formula	space group	system	functional	remark	net moment [μB per atom]	experimental value
Cu$_{8}$TiZrSc$_{2}$	I4/mmm	on the lattice of Sc2ZrTiAg8	hybrid DFT (HSE06)	-	0.11	-
MnCuGa	P63/mmc	+2.4% biaxial strain in the (11-20) plane	hybrid DFT (HSE06)	-	1.38	-
Mn$_{2}$SrSb$_{2}$	P$\bar{3}$m1	+2% biaxial strain in the (0001) plane, other dimensions held	r2SCAN+SOC	not the ground state	1.82	-
AgAuNi$_{2}$	Fm$\bar{3}$m	on the lattice of Ni2AuSn	GAM	-	0.15	-
CoFCl	P2$_{1}$/m	-	rVV10	-	1.00	-
Ni$_{2}$TiTaGe$_{4}$	P4mm	at 10 GPa	DFT-PBEsol	-	0.05	-
SnAu$_{2}$Mn$_{2}$Mg	Imm2	-	DFT-PBEsol	not the ground state	1.27	-
SnIrMn$_{2}$	F$\bar{4}$3m	-	WC	not the ground state	1.82	SnIrMn2 (inverse tetragonal Heusler, I-4m2): saturation moment per atom = 0.375 μB (1.8 K, SQUID magnetometry)
SrEuCu2As2	P-3m1	on the lattice of SrCaCu2As2	DFT-PBEsol	-	1.17	-
PdMnO2	R-3m	on the lattice of PdCoO2	DFT (r2SCAN)	-	0.77	-
AgNi$_{3}$Co$_{2}$	P4/mmm	+1.5% biaxial strain in the (001) plane, other dimensions held	MGGAC	-	0.97	-
FeCaSrBaSe$_{6}$	F$\bar{4}$3m	-	DFT-PBEsol	-	0.25	-
Ni$_{2}$Co$_{2}$Ru	R$\bar{3}$m	+0.8% biaxial strain in the (0001) plane	HISS	-	1.46	-
Cr6PdPtN2	Fm-3m	+4.5% shear strain between [001] and [110]	optB88-vdW	-	0.00	-
NiPt5Fe2	I4/mmm	-2.4% biaxial strain in the (001) plane	DFT (LDA)	-	1.06	-
Pd$_{4}$Mn$_{4}$Ge	I4/mmm	-	hybrid DFT (HSE06)	not the ground state	2.03	-
cubic perovskite SrFeO3	Pm-3m	-	LDA+U	-	0.83	saturation moment per atom = 0.7 μB (in a saturating field, 4 K, pulsed-field magnetization along [111])
Ni$_{3}$PtO$_{6}$	R3	+2% biaxial strain in the (0001) plane	DFT (r2SCAN)	-	0.00	-
Ni$_{2}$MoHfGe$_{4}$	P4mm	-	hybrid DFT (HSE06)	-	0.17	-
VNiF$_{6}$	R$\bar{3}$	-	DFT (r2SCAN)	not the ground state	0.38	-
GaFe$_{3}$	Immm	+1% uniaxial strain along [010]	LDA (VWN)	-	1.66	-
Heusler GaCo$_{2}$Fe	-	-	r2SCAN+SOC	-	1.29	saturation moment per atom = 1.26 μB
Zn$_{4}$FeMn	P4/mmm	-	PBEsol+SOC	-	0.89	-
RhRuFeGe	F$\bar{4}$3m	-	HISS	-	1.25	-
RuLiAs$_{2}$O$_{6}$	R3	-	hybrid DFT (HSE06)	not the ground state; doubtful	0.30	-
MoNa$_{2}$OBr$_{5}$	I4mm	-	PBEsol+SOC	not the ground state	0.11	-
RuAg$_{2}$Br$_{6}$	R$\bar{3}$	-	DFT (r2SCAN)	-	0.22	-
MnSnS4	P2/m	+3% shear strain between [010] and [001]	MS-PBEl	-	0.50	-
VSeTe	P3m1	-	r2SCAN+rVV10	-	0.43	-
VWS3Te	P3m1, No. 156	-	HSE06+D3(BJ)	-	0.18	-
Fe3Al	Fm-3m	-	DFT-PBEsol	-	1.44	saturation moment per atom = 1.3 μB
Al$_{2}$Co$_{3}$Fe	P4/mmm	-	r2SCAN+rVV10	-	0.87	-